First-principles data

ScTiO3 (space group Pmn21, no. 31) by DFT (PBEsol) → volume 9.6 Å³ per atom
WC-type NbN (space group P-6m2, no. 187), pressurized to 1.5 GPa by DFT (PBEsol) → volume 10.6 Å³ per atom [observed: NbN (P-6m2) at ambient pressure: volume 10.44 Å³/atom (diffraction)]